| Crystal | Space group | Functional | Result | observed |
|---|---|---|---|---|
| PtCu2Au2 | I4/mmm | r2SCAN | compression modulus 174 GPa | - |
| Li2Cr3SnO8 | #166 | r2SCAN | density ρ 4.66 g/cm³; E_compound − E_competing phases 38 meV per atom; atomisation energy per atom 5.05 eV atom⁻¹; DOS(EF) 0.31 per eV per atom | - |
| NaAgSnSe2 | Pmn21 | HSEsol | calculated direct band gap 0.67 eV; density ρ 5.79 g/cm³; E_compound − E_competing phases 28 meV per atom | - |
| NaBiV2O6 | #107 | r2SCAN | compression modulus 66 GPa | - |
| InAl3Se6 | #7 | r2SCAN | density ρ 4.20 g/cm³; E_compound − E_competing phases 9 meV per atom; atomisation energy per atom 3.76 eV atom⁻¹ | - |
| Cs3CuF5 | C2/c | the learned potential PET-MAD, at its own relaxed structure and not DFT's | average atomic volume calculated with a machine-learning force field (MLFF) 23.02 A^3/atom; E_f (MLIP) -2.473 eV atom⁻¹; machine-learning force field (MLFF) energy above rival phases 69 meV per atom | - |
| NaLaS4 | #97 | r2SCAN | density ρ 3.64 g/cm³; E_compound − E_competing phases 34 meV per atom; atomisation energy per atom 4.20 eV atom⁻¹ | - |
| Na8Se3S | #221 | r2SCAN | magnetic moment 0.00 μB per atom | - |
| Os2Al3 | #139 | r2SCAN | density ρ 11.21 g/cm³; E_compound − E_competing phases 12 meV per atom; atomisation energy per atom 5.96 eV atom⁻¹; DOS(EF) 0.29 per eV per atom | - |
| CsCl-type TiRe | - | r2SCAN | magnetic moment 0.00 μB per atom | - |
| Na2CaSbH | #123 | HSE06 | calculated direct band gap 2.13 eV; density ρ 3.19 g/cm³; E_compound − E_competing phases 23 meV per atom | - |
| ZnCoSi2O6 | #15 | r2SCAN+U | magnetic moment 0.00 μB per atom | - |
| ZnWTe2Cl2 | P3m1 | r2SCAN+D4 | calculated band gap 1.16 eV | - |
| Sr2ScRuO6 | #14 | r2SCAN+rVV10 | maximum on-site magnetic moment 1.54 μ_B; saturation magnetisation μ_0M_s 0.00 T; energetic preference for ferromagnetism over the lowest-lying alternative ordering -62 meV per magnetic atom | ordered moment 1.97 μB (for Ru, 3 K, neutron powder diffraction) |
| LiBiO2 | #45 | r2SCAN | atomic volume 14.7 A^3/atom | LiBiO2 (Ibam): volume 14.51 Å³/atom (diffraction) |
| Ac2CuO4 | #139 | HSE06 | atomic volume 14.5 A^3/atom | - |
| Cs3AlH4I2 | #125 | HSE06 | calculated band gap 5.14 eV | - |
| CsIn3As2Te2 | #119 | r2SCAN+rVV10 | compression modulus 36 GPa | - |
| Cs2AlH5 | P4/mmm | r2SCAN | magnetic moment 0.00 μB per atom | - |
| Cs2PdS2 | #71 | HSE06 | calculated direct band gap 2.66 eV | - |
| Mg2C3 | Pnnm | HSE06 | formation energy 0.16 eV atom⁻¹ | formation enthalpy 79.5 kJ/mol (298 K) |
| Lu2TiO5 | #12 | r2SCAN | E_compound − E_competing phases 20 meV per atom | - |
| Li4FeH6 | #229 | r2SCAN | formation energy -0.39 eV atom⁻¹ | - |
| BaPd3Ga2 | #74 | r2SCAN | density ρ 8.59 g/cm³; atomisation energy per atom 4.11 eV atom⁻¹; DOS(EF) 0.22 per eV per atom | - |